{"compound": "inverse perovskite Ti3InC", "method": "LDA", "volume [Å³ per atom]": 14.4}
{"compound": "LiAg", "space_group": "P4/mmm", "method": "r2SCAN+D4", "volume [Å³ per atom]": 15.3, "measured": "LiAg (Pm-3m): volume = 15.90 Å³/atom (diffraction)"}
{"compound": "YB6", "space_group": "Pm-3m", "system": "at p = 5 GPa", "method": "PBEsol", "volume [Å³ per atom]": 9.4}
{"compound": "PtS", "space_group": "P4_2/mmc", "system": "uniaxial strain ε = -0.75% along [001]", "method": "PBEsol", "volume [Å³ per atom]": 18.3, "measured": "unstrained PtS (P42/mmc): volume = 18.36 Å³/atom (diffraction)"}
{"compound": "Al3NP2", "space_group": "Imm2", "method": "PET-OMat-S (machine-learned potential)", "volume [Å³ per atom]": 16.8}
{"compound": "2H-SnS2", "space_group": "P-3m1", "system": "-1.5% biaxial strain in the (0001) plane", "method": "PET-OMAD-S+D3(BJ) (machine-learned potential)", "volume [Å³ per atom]": 20.8}
{"compound": "cubic GeS", "space_group": "Fm-3m", "method": "rev-vdW-DF2", "volume [Å³ per atom]": 20.5, "measured": "GeS (Pnma): volume = 20.48 Å³/atom (diffraction)"}
{"compound": "fcc Al", "system": "at p = 15 GPa", "method": "PBE+D4", "volume [Å³ per atom]": 13.9, "measured": "Al (Fm-3m) at ambient pressure: volume = 16.41 Å³/atom (diffraction)"}
{"compound": "Al3PAs2", "space_group": "I-4m2", "method": "PBEsol", "volume [Å³ per atom]": 22.1}
{"compound": "TiSiC2", "space_group": "P3m1", "method": "PBEsol", "volume [Å³ per atom]": 11.5}
{"compound": "CrB-type NbB", "space_group": "Cmcm", "method": "PBEsol", "volume [Å³ per atom]": 11.2, "measured": "volume = 11.39 Å³/atom (diffraction)"}
{"compound": "MgRu2", "space_group": "Fd-3m", "method": "PW91", "volume [Å³ per atom]": 16.1}
{"compound": "ordered Ga0.5Sc0.5N", "space_group": "R-3m", "method": "PBEsol", "volume [Å³ per atom]": 10.3}
{"compound": "GaAl2AsP2", "space_group": "P3m1", "method": "r2SCAN+rVV10", "volume [Å³ per atom]": 21.1}
{"compound": "CaF2", "space_group": "Fm-3m", "system": "under biaxial strain of -1.5% in the (001) plane", "method": "PBEsol", "volume [Å³ per atom]": 13.0, "measured": "unstrained CaF2 (Fm-3m): volume = 13.59 Å³/atom (diffraction)"}
{"compound": "2H-SiC", "space_group": "P63mc", "system": "-2.4% uniaxial strain along [0001]", "method": "PBEsol", "volume [Å³ per atom]": 10.2, "measured": "unstrained SiC (P63mc): volume = 10.34 Å³/atom (diffraction)"}
{"compound": "Sc3PtAu2", "space_group": "P-3m1", "method": "PET-OMAD-S (machine-learned potential)", "volume [Å³ per atom]": 18.3}
{"compound": "Al2Ir", "space_group": "P4/mmm", "method": "PET-OMAD-S (machine-learned potential)", "volume [Å³ per atom]": 16.9}
{"compound": "ordered Sn0.25Si0.75", "space_group": "P3m1", "system": "under biaxial strain of -2% in the (0001) plane", "method": "PBEsol", "volume [Å³ per atom]": 22.5}
{"compound": "A15 Nb3In", "method": "r2SCAN", "volume [Å³ per atom]": 18.7, "measured": "volume = 18.64 Å³/atom (diffraction)"}
{"compound": "AuBiIn", "space_group": "F-43m", "method": "r2SCAN", "volume [Å³ per atom]": 26.7}
{"compound": "TaWMo2", "space_group": "Fm-3m", "method": "LDA", "volume [Å³ per atom]": 15.5}
{"compound": "LiZnN", "space_group": "F-43m", "system": "-1.5% biaxial strain in the (111) plane", "method": "LDA", "volume [Å³ per atom]": 9.0, "measured": "unstrained LiZnN (F-43m): volume = 9.67 Å³/atom (diffraction)"}
{"compound": "AlBN2", "space_group": "P3m1", "method": "PBEsol", "volume [Å³ per atom]": 8.2}